Simulation summary

bcc Ca was studied in PBE+D3(BJ), where its average volume per atom equals 42 Å³/atom. As measured, Ca (Fm-3m) has a volume of 43.63 Å³/atom (299 K, diffraction). Within MACE-MPA-0 (machine-learned potential), Mn2AlGa2 in Cmmm, no. 65 is found to have a VRH shear modulus G of 37.75 GPa, a Hill-averaged Young's modulus of 100.7 GPa, a polycrystalline Poisson's ratio ν (Hill average) of 0.334, a vL (polycrystal) of 4.837 km/s, a polycrystalline transverse sound velocity of 2.418 km/s and a Debye temperature ΘD from the average sound velocity of 333.4 K. TiSn3S8 in R-3m, no. 166 was studied in HSEsol, where its calculated VBM–CBM gap equals 1.3 eV. Ti3N2O3 in Cmc21 (+1.6% biaxial strain in the (001) plane) was studied in DFT (PBE), where its calculated min. direct gap equals 1.866 eV. In2GaBAs4 in I-4, no. 82 was studied in mBJ, where its conduction-band effective mass equals 0.10 m_0. Hf3ZrS6Se2 in Cm, no. 8 was studied in PBE+D3(BJ), where its average volume per atom equals 22 Å³/atom. Within DFT (PBE), Ta4VC5 in I4/mmm, no. 139 (uniaxially strained by +3% along [100]) is found to have an average volume per atom of 11 Å³/atom. Hf3TiN4 in Pm-3m, no. 221 (+1.5% [111] uniaxial strain, lateral dimensions fixed) was studied in DFT (r2SCAN) (remark: doubtful), where its strain energy Es equals 3.277 meV/atom. Within DFT (PBEsol), NiRu in Pm-3m, no. 221 (pressure: 1.5 GPa) is found to have a density of states within about 0.2 eV of the Fermi energy of 1.119 states/eV per atom, an average Fermi velocity of 4.293 10⁵ m/s, a C11 of 255.0 GPa, a C12 of 312.6 GPa and a C44 of 212.5 GPa. Within rSCAN, CsCl-type AlRu is found to have a formation energy from the elements of -0.7 eV atom⁻¹. Measurements on it find a formation enthalpy of -124 kJ/mol, or -0.643 eV per atom (give or take 0.017, by direct synthesis calorimetry). beta-GaSe in P63/mmc (-0.8% biaxial strain in the (0001) plane) was studied in PBE+D3(BJ), where its relative change in the (0001) interplanar spacing equals 0.415 %. Within DFT (PBEsol), HfTiN2 in P3m1, no. 156 is found to have an average volume per atom of 10 Å³/atom. TiTaW2 in Cmm2, no. 35 was studied in PET-OMat-S (machine-learned potential), where its VRH shear modulus G equals 55.97 GPa, its Hill-averaged Young's modulus equals 153.7 GPa, its polycrystalline Poisson's ratio ν (Hill average) equals 0.373, its vL (polycrystal) equals 4.328 km/s, its polycrystalline transverse sound velocity equals 1.948 km/s and its Debye temperature ΘD from the average sound velocity equals 255.4 K. MgSnO2 in P4mm, no. 99 (pressure: 6 GPa) was studied in PBE+D3(BJ), where its relative volume variation equals -15.36 %. Zn2GaAl3O8 in Cm, no. 8 (uniaxially strained by -3% along [001]) was studied in DFT (PBE), where its strain energy Es equals 4.825 meV/atom and its σ_uniaxial (tensile > 0) equals -4.817 GPa. Within PET-OMAD-S (machine-learned potential), InBN2 in P3m1, no. 156 is found to have a lowest ω_opt(Γ) (< 0 if imaginary) of 190.8 cm^-1. Within DFT (PBEsol), YSc6N7 in C2/m, no. 12 is found to have an average volume per atom of 12 Å³/atom. Within PBE+D3(BJ), NbSe2 in P63/mmc, no. 194 (at the lattice parameters of NbS2) is found to have a density of states within about 0.2 eV of the Fermi energy of 0.707 states/eV per atom. cubic perovskite PbSnO3 in Pm-3m was studied in PET-OMAD-S (machine-learned potential), where its lowest ω_opt(Γ) (< 0 if imaginary) equals -119.1 cm^-1. SrCr2As2 in I4/mmm was studied in PET-OMat-S (machine-learned potential) (remark: doubtful: it relaxed to a cell whose proportions differ from the given one's by over 8%), where its average volume per atom equals 20 Å³/atom. A two-dimensional (2D) nanosheet of InSbSeTe2 was studied in DFT (PBE), where its ionisation energy equals 5.0 eV. PtPb4 in P4/nbm, no. 125 (-2.25% (100) biaxial strain) was studied in EAM (force field), where its strain energy Es equals 2.402 meV/atom and its mean in-plane stress σ∥ (positive = tensile) equals -0.553 GPa. cubic SrZrO3 in Pm-3m, no. 221 (pressure: 7.5 GPa) was studied in DFT (PBE), where its lattice constant a equals 4.111 Å, its calculated density equals 5.421 g/cm3, its mean nearest-neighbour distance equals 2.226 Å, its minimum distance from O to its nearest neighbors equals 2.056 Å, its first-shell O bond distance (max.) equals 2.056 Å and its relative volume variation equals -4.364 %. Measurements on SrZrO3 (cubic perovskite, Pm-3m) at ambient pressure find a = 4.154 Å (high-temperature phase, stable above 1360 K). Measurements on SrZrO3 (cubic, Pm-3m) at ambient pressure find a density of 5.48 g/cm³ (theoretical (X-ray) density). WGeSi in Ibam, no. 72 (uniaxially strained by -2.4% along [010]) was studied in DFT (r2SCAN), where its density of states within about 0.4 eV of the Fermi energy equals 0.161 states/eV per atom, its strain energy Es equals 11.88 meV/atom and its σ_uniaxial (tensile > 0) equals -11.18 GPa.